DFT results

## SnSiO4 [Cmmm], Sb substituting for Sn, 1 in 4
MACE-MPA-0 (machine-learned potential) results
ΔE_sub: 1.40 eV

## CoNiCu [P3m1], (11-20) surface plane, 4.9 Å film
DFT (PBEsol) results
electronic DOS in a window of about ±0.2 eV centered on the Fermi energy: 1.129 states/eV per atom
near-EF spin polarization: -70.20 %
largest atomic spin magnetic moment: 1.908 Bohr magnetons

## GeAsSe, sheet
r²SCAN+D3(BJ) results
E_vac − E_VBM: 5.93 eV

## Bi4Te5S, 2D slab
DFT (PBEsol) results
remark: doubtful
electron affinity χ: 4.42 eV

## HfZrO4 [P21/c], (001) surface plane, 5.4 Å film
DFT (PBEsol) results
γ_surf: 1.37 J m⁻²

## InGaSe2 [Cm]
PBEsol+D3(BJ) results
remark: doubtful: it relaxed to a cell whose proportions differ from the given one's by over 8%
ΔHf: -0.48 eV per atom

## In2AlGaO6 [R3]
DFT (PBE) results
volume: 11.0 Å³/atom

## CaCu5-type LaNi5 [P6/mmm]
DFT (PBEsol) results
electronic DOS in a window of about ±0.4 eV centered on the Fermi energy: 1.078 states/eV per atom
near-EF spin polarization: -27.70 %
largest atomic spin magnetic moment: 0.332 Bohr magnetons

## YSc5N6 [Cmmm]
PET-MAD-S 1.6 (machine-learned potential) results
volume: 11.9 Å³/atom

## Mo4SeS3Te4, 2D slab
DFT (PBE) results
remark: doubtful
electron affinity χ: 3.41 eV

## Zn2SSe [R3m], neutral Zn vacancy (next to 3 S and 1 Se), 28-atom cell
DFT-LDA results
total magnetization of the cell: 0.000 Bohr magnetons
largest atomic spin magnetic moment: 0.000 Bohr magnetons

## rock-salt ZrC [Fm-3m], (001) surface plane, 7.1 Å film
DFT (PBE) results
electronic DOS in a window of about ±0.2 eV centered on the Fermi energy: 0.181 states/eV per atom

## ZrSeS, 2D slab
HSE06@PBE results
computed energy band gap: 1.48 eV

## LuAlO3 [Cm], neutral Lu vacancy (7-fold site), 30-atom cell
DFT (PBE) results
total magnetization of the cell: 3.001 Bohr magnetons
largest atomic spin magnetic moment: 0.361 Bohr magnetons

## HfZr3O8 [I-42m], Nb substituting for Zr (site 1 of 2), 1 in 12
r2SCAN meta-GGA results
remark: doubtful: differences from other cells or methods may come from unequal k-meshes, smearings or other settings
largest atomic spin magnetic moment: 0.466 Bohr magnetons

## Ti2Se2STe [P3m1]
MACE-MPA-0 (machine-learned potential) results
remark: doubtful: it includes the strain energy of another functional's geometry
ΔHf: -0.93 eV per atom

## HfSiC2 [R3m], (11-20) surface plane, 8.2 Å film
DFT (PBE) results
electron affinity χ: 3.02 eV

## tetragonal FeTe
DFT (PBE) results
computed energy band gap: 0.00 eV

## Ta4NbVN6 [P3]
DFT (PBEsol) results
ΔHf: -1.33 eV per atom

## alpha-MoO3 [Pnma], sheet, 2 layers
r²SCAN+rVV10 results
cleavage energy Ecl: 0.42 J m⁻²

## SrMnO3 [P63/mmc]
DFT (PBEsol) results
remark: not the ground state
magnetic moment: 0.60 μB/atom

## Cd2HgF6 [Immm], (100) surface plane, 7.7 Å film
HSE06@PBE results
electron affinity χ: 4.82 eV

## WMoSSe3 [P3m1], Sb substituting for Mo, 1 in 4
PBE+D3(BJ) results
unit cell dimension a: 3.336 Å
lattice constant c: 12.41 Å
average nearest-neighbor distance at the 6-coordinate dopant site: 2.614 Å
relative change in mean atomic volume: 4.053 %

## BiCuSeO [P4/nmm]
DFT (PBEsol) results
volume: 16.9 Å³/atom

## SnSi2Ge3 [Imm2], (010) surface plane, 12.1 Å film, hydrogen-capped
HSEsol results
computed minimum vertical band gap: 1.145 eV

## rutile VO2 [P42/mnm], (100) surface, 9.2 Å film
DFT (PBE) results
electronic DOS in a window of about ±0.2 eV centered on the Fermi energy: 0.406 states/eV per atom
near-EF spin polarization: 97.94 %
largest atomic spin magnetic moment: 1.376 Bohr magnetons

## ScAlO3 [R3c]
DFT (PBE) results
harmonic average of the effective mass of holes over crystal directions: 1.108 mₑ

## HfZrSe2Te2 [Pm], 2D slab, 2 layers
DFT (PBE) results
electronic DOS in a window of about ±0.2 eV centered on the Fermi energy: 0.196 states/eV per atom

## delafossite PdCoO2 [R-3m], (11-20) surface, 7.2 Å film
DFT (PBEsol) results
work function φ: 4.63 eV
lab value: PdCoO2 (R-3m): work function = 7.8 eV (single crystal, (0001) face, scanning tunnelling microscopy)

## TeO2 [P43212], (001) surface, 9.3 Å film
PBE+D3(BJ) results
electron affinity χ: 3.33 eV

## Ti2AuCu [P4mm], (110) surface plane, 9.0 Å film
DFT (PBEsol) results
γ_surf: 1.85 J m⁻²

## MgSiAs2 [R-3m], neutral vacant Mg site, 52-atom cell
vdW-DF-C09 results
electronic DOS in a window of about ±0.4 eV centered on the Fermi energy: 0.398 states/eV per atom